DFT (PBE) predicts that CrFeNi₂P₂ in P6̄2m has a magnetic moment of 0.6 μB/atom.
DFT (PBEsol) predicts that SbVS₄ in P3m1 has a magnetic moment of 0.2 μB/atom.
DFT (PBE) gives ordered Co₂In₀.₅Ga₀.₅ in P6̄m2 a magnetic moment of 0.6 μB/atom.
PBE+U gives Cr₂Sb₂Fe₂O₉ in P2₁/c a magnetic moment of 0.0 μB/atom.
DFT (r2SCAN) gives Ba2RuNbO6 in P4/mmm (at 7.5 GPa) a magnetic moment of 0.1 μB/atom.
PBE+U gives Eu₂IrRhGe₂ in Pmc2₁ a magnetic moment of 2.4 μB/atom.
r²SCAN+rVV10 gives Cr2OTeI2 in Pmm2 a magnetic moment of 1.0 μB/atom.
DFT (PBEsol) predicts that TiHf2NbO8 in Cmm2 has a magnetic moment of 0.1 μB/atom.
DFT (PBEsol) predicts that FePdB₂ in Amm2 has a magnetic moment of 0.4 μB/atom.
r²SCAN+rVV10 predicts that maricite-type sodium manganese orthophosphate (-0.5% (100) biaxial strain) (remark: not the ground state) has a magnetic moment of 0.7 μB/atom.
DFT (PBEsol) predicts that NaLiFe₄O₆ in P3̄m1 has a magnetic moment of 1.5 μB/atom.
DFT (PBE) gives TaNbCo4 in P-3m1 a magnetic moment of 0.3 μB/atom.
DFT (PBEsol) predicts that barringerite (diiron phosphide) has a magnetic moment of 0.9 μB/atom. When Fe2P (P-62m) is measured, the saturation moment per atom is 0.98 μB (single crystal, 4.2 K, magnetization along the principal axes).
DFT (r2SCAN) predicts that NiPS₃ (nickel hexathiohypodiphosphate) in C2/m (+3% [100] uniaxial strain) (remark: not the ground state) has a magnetic moment of 0.4 μB/atom.
PBE+U predicts that KCr₂Mn₆O₁₆ in P1̄ has a magnetic moment of 0.9 μB/atom.
DFT (PBE) predicts that rutile iron difluoride (+1% [100] uniaxial strain) has a magnetic moment of 0.0 μB/atom. In experiments on FeF2 (amorphous), the saturation moment per atom is 1.3 μB (film, approximate; saturated at high field, below 21 K, magnetization).
DFT (LDA) gives Fe₃Co₃Si₂ in R3m (-0.5% (0001) biaxial strain) a magnetic moment of 1.2 μB/atom. Experiment gives unstrained Fe1.5Co1.5Si (alloy, Fm-3m) a saturation moment per atom of 1.405 μB (1.8 K, SQUID magnetometry).
DFT (PBE) gives RuNi₂Si in Fm3̄m (constrained to the RuNi₂Ge lattice) a magnetic moment of 0.0 μB/atom.
DFT (PBE) predicts that YCoGa in Pnma has a magnetic moment of 0.0 μB/atom.
HSE03 gives FeSe in Cmme a magnetic moment of 0.0 μB/atom.
DFT (PBE) predicts that MnInO₃ (indium manganite) in R3 (4 GPa) has a magnetic moment of 0.2 μB/atom.
DFT (PBE) gives BaYAgCuO₅ in P4mm (-1% (001) biaxial strain) (remark: doubtful) a magnetic moment of 0.1 μB/atom.
DFT (PBE) predicts that Mn₃Fe₉Co₄ in Pmmm (+1.5% [001] uniaxial strain) has a magnetic moment of 2.1 μB/atom.
r²SCAN+rVV10 gives CuH₄CoO₄ in P1̄ (+1.6% [100] uniaxial strain) a magnetic moment of 0.4 μB/atom.
DFT (PBEsol) predicts that MnPt₂CoB₂ in Cm (constrained to the MnFe₂CoB₂ lattice) has a magnetic moment of 0.3 μB/atom.
DFT (r2SCAN) gives RbFeMo₂O₈ (rubidium iron molybdate) in P3̄m1 a magnetic moment of 0.4 μB/atom.
rSCAN gives Sr₂CeWS₆ in P4/mmm (remark: doubtful) a magnetic moment of 0.0 μB/atom.
DFT (LDA) predicts that MnCoPtNi in Pmmm (+4.5% biaxial strain in the (001) plane, other dimensions held) has a magnetic moment of 1.1 μB/atom.
DFT (r2SCAN) gives GdScFe4 in F-43m (remark: not the ground state) a magnetic moment of 2.4 μB/atom.
DFT (LDA) predicts that NbMo₂ReS₈ in P3m1 (+1.5% (0001) biaxial strain) has a magnetic moment of 0.0 μB/atom.
SCAN gives HfCoPtSi₂ in Cmme a magnetic moment of 0.2 μB/atom.
TPSS gives Cr₄AlN₃ in P6₃/mmc a magnetic moment of 1.0 μB/atom.